First-principles data

We ran LDA on YbZn2P2 (P-3m1) (remark: 4f levels left out) and found that its computed band gap is 0.43 eV.
We ran HSE06 on ZnSiO3 (Ibam) (+2% uniaxial strain along [001]) and found that its computed band gap is 5.33 eV.
When LiIn2GaI4 (P2/m) is calculated with MN15, the computed band gap is 2.36 eV.
When Zr3Ir2PdGaAl2 (Amm2) is calculated with LDA, the computed band gap is 0.00 eV.
We ran HSE06 on ScInSi2 (P-3m1) (on the lattice of ScAlSi2) and found that its computed band gap is 0.00 eV.
When ordered Zr0.5Ti0.5O2 (P-421m) (+2% uniaxial strain along [001]) is calculated with PBEsol, the computed band gap is 2.27 eV. Experimentally, unstrained Zr0.5Ti0.5O2 (alloy, Pbcn) has a band gap of 3.65 eV (diffuse reflectance at room temperature).
When CH4Bi2O (P-421m) (at 3 GPa) is calculated with HISS, the computed band gap is 0.00 eV.
When Rb4SnPb3Br12 (I4/m) (on the lattice of Cs4SnPb3Br12) is calculated with TM, the computed band gap is 1.82 eV.
When Cu2Cr3SbSe8 (R-3m) (spins parallel) is calculated with HSE12s, the computed band gap is 0.00 eV.
When Pd2BiTe (P-6m2) (+2.4% uniaxial strain along [1-100]) is calculated with LDA, the computed band gap is 0.00 eV.
When SrLiSeF (P4/nmm) is calculated with LDA, the computed band gap is 3.29 eV.
When BaCo2Ge (P63/mmc) is calculated with HISS, the computed band gap is 0.00 eV.
We ran HSE06 on titanium tritelluride (P4/mmm) (+2% biaxial strain in the (110) plane) and found that its computed band gap is 0.00 eV.
When La2YBiTe2 (Imm2) (-2.4% uniaxial strain along [001]) is calculated with HSE12, the computed band gap is 0.00 eV.
When InSbF6 (C2/m) is calculated with HSE06, the computed band gap is 4.23 eV.
When C6H12N2PdS4 (P-1) (at 6 GPa) is calculated with EV93, the computed band gap is 2.14 eV.
When Ag2SbInTe4 (C2) is calculated with r2SCAN+D3(BJ), the computed band gap is 0.63 eV.
When WSSe (P3m1) (+1.5% biaxial strain in the (0001) plane, other dimensions held) is calculated with N12-SX, the computed band gap is 0.77 eV. In experiments on WSSe (R3m), the optical gap is 1.84 eV (film, 1 layer, photoluminescence band centre).
We ran HSE12 on InAl4P4As (R3m) and found that its computed band gap is 2.15 eV.
We ran PBEsol on Hf3Pt2NiAl3 (P-62m) (+0.8% uniaxial strain along [0001]) and found that its computed band gap is 0.00 eV.
When ordered Sn0.5Ge1.5Pb5 (R3m) is calculated with HSE06, the computed band gap is 0.00 eV.
When TaSiGe (P3112) is calculated with PBEsol, the computed band gap is 0.00 eV. Experiment gives TaSiGe (phase not stated) a band gap of 0 eV (metallic, no gap).
We ran LDA on SrAl2P2 (P63/mmc) and found that its computed band gap is 0.00 eV.
We ran HSE06 on TaRu2Al2Ge (I4/mmm) and found that its computed band gap is 0.00 eV.